Calculated properties

Compound; Space group; Case; Functional; Result; experiment
Hg₂STe; P6₃mc; -; DFT-r2SCAN; "cell parameter a 4.425 Å; c-axis length 14.53 Å"; -
Li2TaNbO6; R3; -; PBE0@PBE; calculated bandgap 6.1 eV; -
wurtzite CSi; -; point defect N(C), site fraction 1/18; PET-OMat-S+D3(BJ) (machine-learned potential); ΔE_sub -1.4 eV; -
fergusonite O₄TaY; C2/c; -; HSE06@PBE; calculated bandgap 6.0 eV; optical gap = 5.0 eV (single crystal, absorption edge from Tauc plots of polarized transmittance)